* CuCoS$_{4}$ [P2$_{1}$/c, #14]: time-dependent r2SCAN energy of the dominant peak in the electron energy-loss spectrum from time-dependent DFT 23.0 eV
* NaBiTe2 [Fd-3m]: r2SCAN+rVV10 shear modulus G 20 GPa, modulus of elasticity in tension 50 GPa
* Sr2SnO4 [P42/ncm]: HSE06 theoretical direct band gap 4.64 eV, theoretical energy gap including spin-orbit interaction 4.64 eV, ρ 5.73 g/cc, decomposition energy (negative if stable) -13 meV per atom [experiment: Sr2SnO4 (Cmce): optical gap 4.6 eV (roughly, at an unstated temperature, by optical absorption)]
* RbBiO2 [C2/c]: r2SCAN magnetic moment per atom 0.00 μ_B/atom